Simulation summary

formula  space group  case  functional  volume per atom [Å3/atom]  lab value
Rb$_3$CsH$_4$  Pm$\bar{3}$m, cubic  -0.75% uniaxial strain along [110]  DFT-PBEsol  27  -
PdPtGeSi  P2$_1$/m, monoclinic  -1% biaxial strain in the (001) plane  DFT-PBE  16  -
CuIr$_2$  I4/mcm, tetragonal  -  MACE-MPA-0 (machine-learned potential)  14  -
CuCdCeO$_4$  I4mm, tetragonal  +1.5% uniaxial strain along [110]  DFT-r2SCAN  13  -
Ta$_4$CN  P312, trigonal  -  PET-MAD-S 1.6 (machine-learned potential)  14  -
Zr$_5$MgBa$_4$O$_{15}$  Cmmm, orthorhombic  -  DFT-PBE  15  -
Ta3VO10  Amm2  -  PET-OMAD-S (machine-learned potential)  16  -
cubic perovskite rubidium magnesium fluoride  Pm$\bar{3}$m, cubic  -  DFT-PBEsol  13  -
ZnMg$_6$O$_7$  R$\bar{3}$m, rhombohedral  -  PET-MAD-S 1.6 (machine-learned potential)  9  -
aluminum  -  -1.2% biaxial strain in the (110) plane  MEAM (force field)  16  unstrained Al (Fm-3m): volume 16.60 Å³/atom (diffraction)
ZrMoO5  Pm  -2% biaxial strain in the (010) plane  MACE-MPA-0 (machine-learned potential)  14  -
OsCa$_2$H$_6$  Fm$\bar{3}$m, cubic  -  DFT-PBEsol  10  -